First-principles data

Crystal  Space group  System  expt.  Functional  Remark  Result
NaOTl  Pnma  at a pressure of 8 GPa  -  PET-OMAD-S (machine-learned potential)  -  atomic volume 15.2 Å3/atom
beta-copper(I) chloride  -  -  CuCl (F-43m): highest zone-centre phonon = 166 cm⁻¹ (4.2 K, inelastic neutron scattering)  PBE+D3(BJ)  without LO-TO splitting  top zone-centre optical mode 271 cm^-1